DFT results

According to r²SCAN, Cs2MnTe2 in Ibam (-4.5% uniaxial strain along [010]) has a net magnetic moment of 1.00 μB per atom.
At the vdW-DF2 level, cubic Ru<sub>3</sub>Si in No. 225 shows a net magnetic moment of 0.39 μB per atom.
According to BLYP, cubic FePd<sub>3</sub> in No. 221 (constrained to the Ni<sub>3</sub>Fe lattice) has a net magnetic moment of 0.99 μB per atom. In experiments on unstrained FePd3 (phase not stated), the saturation moment per atom is 1.09 μB (atomically ordered, extrapolated to 0 K and infinite field, magnetic induction).
According to r2SCAN+rVV10, trigonal S<sub>4</sub>SnV in No. 164 has a net magnetic moment of 0.17 μB per atom.
According to GGA-PBE, VO2 in I41/amd has a net magnetic moment of 0.33 μB per atom.
At the r²SCAN level, monoclinic AgFeO<sub>3</sub>Sr in No. 10 shows a net magnetic moment of 0.50 μB per atom.
According to PBE+U, hexagonal AgGd<sub>3</sub>SnTe<sub>7</sub> in No. 173 has a net magnetic moment of 0.00 μB per atom.
According to GGA-PBE, kappa-AlCFe<sub>3</sub> (under biaxial strain of -0.75% in the (110) plane) has a net magnetic moment of 0.53 μB per atom.
At the PBE+D3(BJ) level, orthorhombic NbS<sub>8</sub>VW<sub>2</sub> in No. 25 ((010) plane strained biaxially by +1.6%, remaining dimensions unchanged) shows a net magnetic moment of 0.12 μB per atom.
At the r²SCAN level, hexagonal MnMoN<sub>2</sub> in No. 187 (at 3 GPa) shows a net magnetic moment of 0.00 μB per atom.
At the SCAN level, trigonal AgAlCo in No. 156 (constrained to the CoCuAl lattice) shows a net magnetic moment of 0.46 μB per atom.
According to GGA-PBEsol, cubic Ni<sub>3</sub>Pd in No. 225 (at 6 GPa) has a net magnetic moment of 0.47 μB per atom. As measured, Ni0.75Pd0.25 (alloy, Fm-3m) at ambient pressure has a saturation moment per atom of 0.59 μB.
At the revPBE level, hexagonal Fe<sub>4</sub>NbSc in No. 187 (at 5 GPa) shows a net magnetic moment of 0.92 μB per atom. Measurements on Sc0.5Nb0.5Fe2 (alloy, P63/mmc) at ambient pressure find a saturation moment per atom of 0.1433 μB (4 K, magnetometry).
According to GGA-PBE, orthorhombic Mn<sub>2</sub>P<sub>4</sub>Sb in No. 62 has a net magnetic moment of 0.00 μB per atom.
At the GGA-PBEsol level, SrVBi2 in I4/mmm shows a net magnetic moment of 0.73 μB per atom.
At the GGA-PBEsol level, Co3PdNi3 in R3 shows a net magnetic moment of 1.04 μB per atom.
At the GGA-PBEsol level, rhombohedral CrF<sub>3</sub> (chromium(III) fluoride) in No. 167 (under biaxial strain of +3.6% in the (0001) plane) shows a net magnetic moment of 0.75 μB per atom.
According to HSE, tetragonal CrN<sub>3</sub>TiZr in No. 107 has a net magnetic moment of 0.47 μB per atom.
At the DFT-LDA level, tetragonal CoO<sub>6</sub>Sr<sub>2</sub>Ti in No. 123 (+1.5% axial strain in the [001] direction) (remark: doubtful: the k-mesh, or the interpolation on it, may be too coarse) shows a net magnetic moment of 0.17 μB per atom.
According to MS2, trigonal CrN<sub>3</sub>NbTi in No. 164 (ordered, space group P-3m1, 33% unlike pairs) has a net magnetic moment of 0.40 μB per atom.
At the GGA-PBE level, tetragonal LaMnZn<sub>2</sub> in No. 123 (ferromagnetic) shows a net magnetic moment of 0.85 μB per atom.
At the GGA-PBEsol level, trigonal CdMn<sub>2</sub>Te<sub>3</sub> in No. 164 shows a net magnetic moment of 0.00 μB per atom.
At the DFT-LDA level, cubic CrF<sub>6</sub>Hf in No. 225 shows a net magnetic moment of 0.50 μB per atom.
According to DFT-LDA, PtRhCo2 in R-3m has a net magnetic moment of 1.16 μB per atom.
At the GGA-PBE level, cubic Co (cobalt) in No. 229 shows a net magnetic moment of 1.72 μB per atom. In experiments on Co (Im-3m), the saturation moment per atom is 1.41 μB (bcc).
At the GGA-PBEsol level, orthorhombic FeNi<sub>4</sub>Pd<sub>2</sub>Pt in No. 25 ((010) plane strained biaxially by +1%, remaining dimensions unchanged) shows a net magnetic moment of 0.80 μB per atom.
At the GGA-PBEsol level, tetragonal As<sub>2</sub>Fe<sub>2</sub>Na in No. 139 shows a net magnetic moment of 0.51 μB per atom.
At the r²SCAN level, BeVCrO4 in P21/c shows a net magnetic moment of 0.00 μB per atom.
At the r²SCAN level, rhombohedral FeMn<sub>2</sub>Te<sub>3</sub> in No. 155 (under biaxial strain of -1.5% in the (0001) plane) shows a net magnetic moment of 1.80 μB per atom.
According to DFT-LDA, Cu3Au-type MnNi<sub>3</sub> has a net magnetic moment of 1.09 μB per atom. Experiment gives it a saturation moment per atom of 1.1 μB (Cu3Au type, 0 K, ordered state).
According to GGA-PBE, tetragonal AuSiSm in No. 129 (constrained to the SmRuSi lattice) has a net magnetic moment of 1.92 μB per atom.
At the GGA-PBE level, tetragonal CrN<sub>2</sub>Ti in No. 123 (-1% axial strain in the [001] direction) shows a net magnetic moment of 0.62 μB per atom.